Computed values

## LuGaO<sub>3</sub> [C2/m]
MACE-MPA-0 (machine-learned potential) results
energy of formation: -2.9 eV/atom

## ordered LiGa<sub>0.5</sub>Al<sub>0.25</sub>In<sub>0.25</sub>O<sub>2</sub> [C2]
SevenNet-l3i5 (machine-learned potential) results
bulk modulus: 77 GPa

## CePd₂Ga₂(100) surface [P4/nmm, #129], 4.2 Å film
PBEsol results
remark: doubtful
density of states within about 0.2 eV of the Fermi level: 2.504 states/eV per atom

## WS<sub>2</sub> (tungsten disulfide) [P6<sub>3</sub>/mmc], 2D sheet, thickness of 2 layers
r²SCAN results
electron affinity: 3.9 eV
lab value: WS2 (R3m): electron affinity 3.62 eV (film, 1 layer, inverse photoemission with UPS)